Calculated properties

formula, space group, case, experimental value, functional, remark, ω_max(Γ) [1/cm]
NbCo₄Ag, F4̄3m, -, -, HSE06 hybrid DFT, doubtful: the result may have an error that comes from the set-up or the analysis; without LO-TO splitting, 349
RbAg₃Te₂, P3̄m1, biaxially strained by +0.8% in the (0001) plane, -, r2SCAN+D4, without LO-TO splitting, 225
LuY2N3, Imm2, -, -, SevenNet-0+D3(BJ) (machine-learned potential), without LO-TO splitting, 574
SnH₄, C2/c, at p = 3 GPa, -, HSE06+D3, without LO-TO splitting, 1980
Ti4Zn3, P6/mmm, -, -, GGA-PBEsol, without LO-TO splitting, 290
anticotunnite Li₂O, -, biaxially strained by -2.4% in the (001) plane, "unstrained Li2O (antifluorite, Fm-3m): highest zone-centre phonon = 520 cm⁻¹ (powder, Raman spectroscopy)", r2SCAN meta-GGA, without LO-TO splitting, 703
ScInAlN₃, P3m1, -, -, PET-MAD-S 1.6 (machine-learned potential), without LO-TO splitting, 714
Nb₂InC, R3m, -, -, PET-OMat-S (machine-learned potential), without LO-TO splitting, 620